With r²SCAN+rVV10, we obtain for CoNiSb2Zr2 in P-4m2 (same cell size and shape as Zr2CoNiBi2) a near-Fermi-level density of states (DOS, window half-width ≈ 0.2 eV) of 0.455 states/eV per atom. Calculations on Ga7P4Sb3 in R3m with PET-OMat-S (machine-learned potential) yield an elastic stiffness coefficient c44 of 30.94 GPa, an isotropic Poisson ratio (VRH) of 0.249, a hardness (Vickers, empirical estimate) of 5.162 GPa, a polycrystalline longitudinal elastic wave velocity vl of 4.661 km s⁻¹, a polycrystalline transverse sound velocity of 2.695 km s⁻¹ and a ΘD (elastic) of 306.1 K. With PBEsol+D3(BJ), we obtain for InPu2Rh2 in P4/mbm a near-Fermi-level density of states (DOS, window half-width ≈ 0.2 eV) of 2.564 states/eV per atom, a spin polarisation of the electronic states near the Fermi level of 80.21 % and a maximum atom-resolved spin moment of 4.467 μ_B. With LDA, we obtain for Heusler Co2GaHf a net spin moment of 0.00 μ_B/atom. In the lab, Co2GaHf (Fm-3m) shows a saturation moment per atom of 0.15 μB.